| crystal | space group | case | functional | result | experimental value |
|---|---|---|---|---|---|
| Ge1 N4 Si1 Zn2 | P2_1 | - | r2SCAN+rVV10 | computed minimum direct band gap 3.160 eV | - |
| CrAl3O6 | R3 | - | MACE-MPA-0 (machine-learned potential) | volume 9.1 A^3/atom | - |
| O8 Ti3 Zr1 | C222 | - | PBE | electron effective mass 0.64 m0 | - |
| bcc Nb | - | - | PET-OMat-S (machine-learned potential) | volume 18.3 A^3/atom | volume = 18.56 Å³/atom (diffraction) |
| Cd2 S1 Se1 | P4/mmm | at 8 GPa | PBEsol | computed bandgap energy 0.00 eV | - |
| Nb1 Sb2 Ta1 | Cm | - | PET-OMAD-S (machine-learned potential) | Hill shear modulus 65.06 GPa; modulus of elasticity (Hill average) 169.0 GPa; Poisson's ratio (Voigt–Reuss–Hill average) 0.299; longitudinal sound velocity vl (polycrystalline) 4.678 km s⁻¹; vt (polycrystal) 2.506 km s⁻¹; elastic-constant Debye temperature TD 303.3 K | - |
| 6H-ZnS | P6_3mc | +1.6% biaxial strain parallel to (0001), zero out-of-plane strain | PBEsol | strain energy per atom 5.100 meV per atom; mean in-plane normal stress in the tension-positive convention 2.808 GPa | - |
| C1 Hf1 N2 Zr2 | C2 | [010] axis strained by +3.6%, remaining dimensions unchanged | PET-OMat-S (machine-learned potential) | strain energy per atom 19.62 meV per atom; tension-positive uniaxial stress 13.84 GPa | - |